{"formula": "BiCdO₂Cl", "sg": "P2₁/m", "measured": "volume 18.65 Å³/atom (293 K, diffraction)", "xc": "BEEF-vdW", "atomic volume [Å3/atom]": 21.1}
{"formula": "CuSiO₃·H₂O", "sg": "R-3", "measured": "volume 9.92 Å³/atom (diffraction)", "xc": "HSE06+D3", "atomic volume [Å3/atom]": 9.8}
{"formula": "Ni₂B", "sg": "I4/mcm", "measured": "volume 8.82 Å³/atom (diffraction)", "xc": "r²SCAN+D4", "atomic volume [Å3/atom]": 8.4}
{"formula": "Tl₃TaS₄", "sg": "I-43m", "measured": "volume 28.20 Å³/atom (diffraction)", "xc": "LAK", "atomic volume [Å3/atom]": 31.1}
{"formula": "2D layered perovskite Cs₃Sb₂I₉", "measured": "volume 45.73 Å³/atom (diffraction)", "xc": "optB88-vdW", "atomic volume [Å3/atom]": 45.8}
{"formula": "Ba₄Au₃Ge₂₀", "sg": "Pm-3n", "measured": "volume 23.32 Å³/atom (diffraction)", "xc": "SCAN", "atomic volume [Å3/atom]": 23.2}
{"formula": "rhodochrosite (MnCO₃)", "measured": "volume 10.29 Å³/atom (295 K, diffraction)", "xc": "r²SCAN+D3", "remark": "D3 may have made this false", "atomic volume [Å3/atom]": 10.1}
{"formula": "Fe₃Al₂Si₄", "sg": "Cmcm", "measured": "volume 12.81 Å³/atom (293 K, diffraction)", "xc": "r²SCAN-L", "atomic volume [Å3/atom]": 12.3}
{"formula": "NaCl-type SmS", "case": "4f electrons treated as valence", "measured": "volume 23.15 Å³/atom (diffraction)", "xc": "DFT (PBE)", "atomic volume [Å3/atom]": 24.5}
{"formula": "A-type Pr₂O₃", "measured": "Pr2O3 (P321): volume 15.40 Å³/atom (diffraction)", "xc": "r²SCAN+rVV10", "atomic volume [Å3/atom]": 15.8}
{"formula": "kamiokite (Fe₂Mo₃O₈)", "measured": "volume 11.16 Å³/atom (diffraction)", "xc": "optB88-vdW", "atomic volume [Å3/atom]": 11.1}
{"formula": "BaSi2O5", "sg": "Pnma", "measured": "volume 15.05 Å³/atom (diffraction)", "xc": "r²SCAN0", "atomic volume [Å3/atom]": 14.9}
{"formula": "CeIr₂", "sg": "Fd-3m", "xc": "SCAN", "atomic volume [Å3/atom]": 17.8}
{"formula": "CsLaP4O12", "sg": "P21", "measured": "volume 16.23 Å³/atom (293 K, diffraction)", "xc": "BEEF-vdW", "atomic volume [Å3/atom]": 17.0}
{"formula": "monoclinic LaPO₄", "measured": "volume 12.66 Å³/atom (diffraction)", "xc": "vdW-DF-cx", "atomic volume [Å3/atom]": 12.7}
{"formula": "delafossite LaCuO₂", "sg": "R-3m", "measured": "volume 18.10 Å³/atom (diffraction)", "xc": "BEEF-vdW", "atomic volume [Å3/atom]": 18.7}
{"formula": "alpha-AgGaO₂", "measured": "AgGaO2 (Pna21): volume 13.59 Å³/atom (293 K, diffraction)", "xc": "DFT (PBE)", "atomic volume [Å3/atom]": 12.5}
{"formula": "Ba2BiInS5", "sg": "Cmc21", "measured": "volume 27.36 Å³/atom (293 K, diffraction)", "xc": "MS2", "atomic volume [Å3/atom]": 27.4}
{"formula": "BaMn₂As₂", "sg": "I4/mmm", "xc": "PBE+D3", "atomic volume [Å3/atom]": 21.3}
{"formula": "NiCr₂O₄", "sg": "Fd-3m", "measured": "volume 10.24 Å³/atom (302 K, diffraction)", "xc": "RPBE", "atomic volume [Å3/atom]": 10.7}
{"formula": "CuSe₃Br", "sg": "Pmna", "measured": "volume 24.80 Å³/atom (diffraction)", "xc": "revTPSS", "atomic volume [Å3/atom]": 25.5}
{"formula": "cubic double perovskite Ba₂ZnWO₆", "measured": "volume 13.37 Å³/atom (diffraction)", "xc": "rev-vdW-DF2", "atomic volume [Å3/atom]": 13.5}
{"formula": "B2 RhGa", "measured": "volume 13.55 Å³/atom (diffraction)", "xc": "optB86b-vdW", "atomic volume [Å3/atom]": 13.7}
{"formula": "YbP", "sg": "Fm-3m", "measured": "volume 21.39 Å³/atom (diffraction)", "xc": "HSEsol", "atomic volume [Å3/atom]": 21.6}